monoclinic ordered Sn1.5Si1.5P4 (space group Pm, #6) by DFT-PBEsol => cell volume per atom 22.9 Å^3/atom
ScPt5Sb (space group P4/mmm), at 3 GPa by DFT-r2SCAN => lattice parameter a 4.001 Å, c-axis length 7.450 Å, ρ_calc 15.90 g cm⁻³, avg. NN distance rNN 2.707 Å, shortest Sc nearest-neighbour distance 2.796 Å, d_max from Sc to its first coordination shell 2.829 Å
Ca3YNP2 (space group Immm) by DFT-PBEsol => hole effective mass (harmonic mean over directions) 0.253 mₑ
cubic Sr2BiTaO6 (space group Fm-3m, #225) by DFT-r2SCAN => formation energy per atom -2.68 eV atom⁻¹
RbFeZn3F9 (space group P-6c2) by DFT-r2SCAN => net magnetic moment μ 0.29 μB per atom
triclinic K4AuI2Cl (space group P-1, #2) by DFT-r2SCAN => cell volume per atom 39.6 Å^3/atom
rhombohedral Cd5Zn2Se7 (space group R3m, #160) by AM05 => hole effective mass (harmonic mean over directions) 0.220 mₑ
rhombohedral BiFeO3 by DFT-HSE06 => lattice parameter a 5.577 Å, c-axis length 13.98 Å, ρ_calc 8.276 g cm⁻³, avg. NN distance rNN 2.002 Å, shortest Bi nearest-neighbour distance 2.234 Å, d_max from Bi to its first coordination shell 2.551 Å; vs measured: a = 5.579, c = 13.869 Å (298 K, diffraction), density = 8.39 g/cm³ (polycrystal, X-ray)
tetragonal La3Cr2N6 (space group I4/mmm, #139), ferromagnetic (110) sheets with alternating magnetization by AM05 => net magnetic moment μ 0.00 μB per atom
tetragonal Cs5AuO2Te (space group P4/mmm, #123), under uniaxial strain of +1.5% in the [001] direction by DFT-HSE06 => reflectance R at λ = 589 nm 10.57 %, n(589 nm) 1.964, imaginary part of the refractive index at 589 nm 0.000, n(193 nm) 1.485, imaginary part of the refractive index at 193 nm 0.572
TiPt2Al5 (space group I4/mmm) by r2SCAN+rVV10 => cell volume per atom 15.0 Å^3/atom
tetragonal Hg2Zn5S7 (space group I-4m2, #119) by DFT-PBEsol => lattice parameter a 3.865 Å, c-axis length 39.01 Å, ρ_calc 5.428 g cm⁻³, avg. NN distance rNN 2.370 Å
LaTi7O12 (space group Im-3) by MACE-MPA-0 (machine-learned potential) => polycrystalline longitudinal sound velocity 7.519 km s⁻¹, transverse sound velocity vt of the polycrystalline aggregate 3.001 km s⁻¹, θD^el 453.0 K
bismuthinite (Bi2S3), (100) plane strained biaxially by +3% by HSE06+D3(BJ) => computed electronic band gap 2.05 eV; vs measured: unstrained Bi2S3 (Pnma): band gap = 1.3 eV (direct)
YAl2B5N8 (space group P3m1) by rVV10 => average DOS within approximately ±0.4 eV of the Fermi level 0.112 states/eV per atom
trigonal BaRh2O6 (space group P-31m, #162) by DFT-PBEsol => average DOS within approximately ±0.2 eV of the Fermi level 0.690 states/eV per atom